Calculated properties

When Al3Ca3N5 [P-1, #2] is calculated with HSE06, the calculated minimum direct energy gap is 3.96 eV. We ran r²SCAN+U+rVV10 on Ge2MnSe4 [C2/m, #12] and found that its enthalpy of formation is -0.43 eV per atom. We ran r²SCAN on B8Ru6Ta7(21-31) surface [P6/m, #175] and found that its surface formation energy is 3.07 J/m^2. We ran r²SCAN+rVV10 on a neutral Se vacancy in CsBi4Se7 [C2/m] (Se-rich) and found that its energy of formation is 0.72 eV. We ran r²SCAN on cerium oxyselenide (Ce2O2Se) [P-3m1, #164] and found that its enthalpy of formation is -3.32 eV per atom. We ran r²SCAN+rVV10 on Br5KSn2 [I4/mcm, #140] and found that its magnetic moment is 0.00 μB/atom. When Cd4HgTe5 [R3m, #160] is calculated with HSE06, the calculated minimum direct energy gap is 0.98 eV and the calculated SOC-corrected band gap is 0.68 eV. As measured, Cd4HgTe5 (alloy, F-43m) has a band gap of 1.05 eV (300 K, optical transmission). When BiGa2Se4(100) surface [P4/nnc, #126] is calculated with r²SCAN, the VBM depth below vacuum is 6.16 eV.